| Crystal | Symmetry | System | experiment | Functional | Result |
|---|---|---|---|---|---|
| monoclinic AuSbTe | C2/c | - | a = 11.956, b = 4.483, c = 12.341 Å (295 K, powder X-ray diffraction, on the paper's own axes) | DFT-HSE06 | lattice constant a 11.99 Å; unit-cell edge length b 4.697 Å; cell parameter along the c axis 12.49 Å; ρ_calc 8.735 g cm⁻³; nearest-neighbor distance averaged over all atoms 2.713 Å; lattice parameter β (conventional cell) 105.1 degrees |
| triclinic AlCu2GaSSe3 | P1 | - | - | DFT-HSE06 | lattice constant a 5.565 Å; unit-cell edge length b 5.582 Å; cell parameter along the c axis 6.718 Å; ρ_calc 4.821 g cm⁻³; nearest-neighbor distance averaged over all atoms 2.338 Å |
| BaSrPt2Sn6 | Amm2 | - | - | DFT-r2SCAN | lattice constant a 6.933 Å; unit-cell edge length b 6.944 Å; cell parameter along the c axis 11.11 Å; ρ_calc 8.245 g cm⁻³; nearest-neighbor distance averaged over all atoms 2.842 Å |
| CdZnS2 | P3m1 | - | - | DFT-PBEsol | lattice constant a 3.940 Å; cell parameter along the c axis 19.61 Å; ρ_calc 4.571 g cm⁻³; nearest-neighbor distance averaged over all atoms 2.386 Å |
| orthorhombic Hf3Ru2Ti | Amm2 | - | - | DFT-PBEsol | lattice constant a 4.508 Å; unit-cell edge length b 4.510 Å; cell parameter along the c axis 10.19 Å; ρ_calc 12.59 g cm⁻³; nearest-neighbor distance averaged over all atoms 2.734 Å |
| orthorhombic MoSi4Ta2Ti | Pmm2 | - | - | DFT-r2SCAN | lattice constant a 2.998 Å; unit-cell edge length b 7.913 Å; cell parameter along the c axis 5.159 Å; ρ_calc 8.386 g cm⁻³; nearest-neighbor distance averaged over all atoms 2.589 Å; smallest first-neighbour distance of molybdenum 2.555 Å |
| Cr3NbHf2N6 | P3m1 | - | - | DFT-PBEsol | lattice constant a 3.075 Å; cell parameter along the c axis 14.37 Å; ρ_calc 9.736 g cm⁻³; nearest-neighbor distance averaged over all atoms 2.116 Å; smallest first-neighbour distance of niobium 2.198 Å; longest Nb–neighbour distance in the first coordination sphere 2.207 Å |
| orthorhombic Cu2GeSTe3Zn | Amm2 | at 1.5 GPa | - | DFT-r2SCAN | lattice constant a 8.306 Å; unit-cell edge length b 8.195 Å; cell parameter along the c axis 11.45 Å; ρ_calc 5.796 g cm⁻³; nearest-neighbor distance averaged over all atoms 2.386 Å; smallest first-neighbour distance of sulfur 2.240 Å |
| monoclinic Ga5InSe3Te3 | Cm | - | - | r2SCAN+D3(BJ) | lattice constant a 17.15 Å; unit-cell edge length b 3.968 Å; cell parameter along the c axis 10.42 Å; ρ_calc 5.239 g cm⁻³; nearest-neighbor distance averaged over all atoms 2.512 Å; lattice parameter β (conventional cell) 104.3 degrees |
| wolframite-type InVO4 | P2/c | +1% biaxial strain in the (100) plane | unstrained InVO4 (phase not stated): density = 4.61 g/cm³ (crystalline phase) | DFT-r2SCAN | lattice constant a 4.699 Å; unit-cell edge length b 5.692 Å; cell parameter along the c axis 5.002 Å; ρ_calc 5.707 g cm⁻³; nearest-neighbor distance averaged over all atoms 1.843 Å; smallest first-neighbour distance of indium 2.091 Å |
| tetragonal magnesium boronitride | P4/mmm | +2% biaxial strain in the (001) plane | Mg3BN3 (tetragonal, high-pressure phase): density = 2.75 g/cm³ | DFT-HSE06 | lattice constant a 3.138 Å; cell parameter along the c axis 7.803 Å; ρ_calc 2.718 g cm⁻³; nearest-neighbor distance averaged over all atoms 1.748 Å; smallest first-neighbour distance of nitrogen 1.340 Å; longest N–neighbour distance in the first coordination sphere 2.219 Å |
| USb2 | P4/nmm | +1% uniaxial strain along [110] | unstrained USb2 (Cu2Sb type, P4/nmm): a = 4.281, c = 8.759 Å; unstrained USb2 (tetragonal, P4/nmm): density = 10.04 g/cm³ | DFT-PBEsol | lattice constant a 4.273 Å; cell parameter along the c axis 8.487 Å; ρ_calc 10.32 g cm⁻³; nearest-neighbor distance averaged over all atoms 3.045 Å; smallest first-neighbour distance of uranium 3.065 Å; longest U–neighbour distance in the first coordination sphere 3.212 Å |